Calculated properties

CoAuAs (space group P-62m), at 7.5 gigapascals / DFT-PBEsol / volume: 14.2 Å³ per atom
ordered PbS0.75Se0.125Te0.125 (space group R-3m), ε_[0001] = -1.5%, uniaxial / SCAN / volume: 27.4 Å³ per atom
Ti2ZrO6 (space group C222) / rigid-ion Morse (force field) / volume: 21.8 Å³ per atom
ZrTiVN (space group P-6m2), -3% biaxial strain in the (0001) plane / PET-OMAD-S (machine-learned potential) / volume: 13.4 Å³ per atom
Ni2PtCoSi4 (space group Pm), (001) plane strained biaxially by +1% / SevenNet-l3i5 (machine-learned potential) / volume: 12.9 Å³ per atom
ZrNbMn (space group Imma), -0.8% uniaxial strain along [001] / SevenNet-0 (machine-learned potential) (remark: doubtful: it relaxed to a cell whose proportions differ from the given one's by over 8%) / volume: 17.2 Å³ per atom
V2CdPb2O8 (space group P2_1/m) / PBE+U / volume: 16.8 Å³ per atom
Pt2GeSi (space group P21/m) / SevenNet-0 (machine-learned potential) / volume: 16.3 Å³ per atom
copper(I) chloride (space group Fm-3m) / revPBE / volume: 17.8 Å³ per atom; vs experimental value: CuCl (P63mc): volume 21.25 Å³/atom (diffraction)
Zr3N4 (space group I-43d) / DFT-PBE / volume: 16.1 Å³ per atom
SiSCl2 (space group C2/m) / vdW-DF / volume: 25.3 Å³ per atom
Al4Cu15 (space group P4/mmm), (001) plane strained biaxially by -2% / PET-MAD-S 1.6 (machine-learned potential) / volume: 12.2 Å³ per atom
RuNbPb2O6 (space group P4/mmm) / SevenNet-l3i5 (machine-learned potential) / volume: 13.4 Å³ per atom
HfPtSi (space group F-43m) / MS2 / volume: 18.4 Å³ per atom; vs experimental value: HfPtSi (Pnma): volume 15.91 Å³/atom (diffraction)
Mo2Fe (space group P-3m1), ordered P-3m1 structure with 42% unlike-atom pairs / EAM (force field) / volume: 14.4 Å³ per atom
CaSrHf2O6 (space group P4/mmm) / DFT-PBEsol / volume: 13.6 Å³ per atom
WHf4Si5 (space group R-3m) / DFT-PBE / volume: 18.5 Å³ per atom
SrBaPb2S6 (space group I-42m) / PET-OMAD-S (machine-learned potential) / volume: 27.9 Å³ per atom
C49 titanium disilicide (space group Cmcm), ε_[010] = -1.5%, uniaxial / DFT-PBEsol / volume: 13.8 Å³ per atom; vs experimental value: unstrained TiSi2 (Fddd): volume 14.14 Å³/atom (diffraction)
GaIn2ScO6 (space group R3) / DFT-PBE / volume: 12.1 Å³ per atom
Zn5CuO6 (space group P3m1) / DFT-PBE / volume: 12.3 Å³ per atom
ScCu2InO4 (space group P-3m1), +1.5% biaxial strain in the (0001) plane / MACE-MPA-0 (machine-learned potential) / volume: 14.0 Å³ per atom
SnSe2O6 (space group Pa-3), ε_[001] = +1.5%, uniaxial / PET-MAD-S 1.6 (machine-learned potential) / volume: 15.5 Å³ per atom
NaLiSbNbS6 (space group R3), ε_[0001] = +3%, uniaxial / PET-OMAD-S (machine-learned potential) / volume: 25.0 Å³ per atom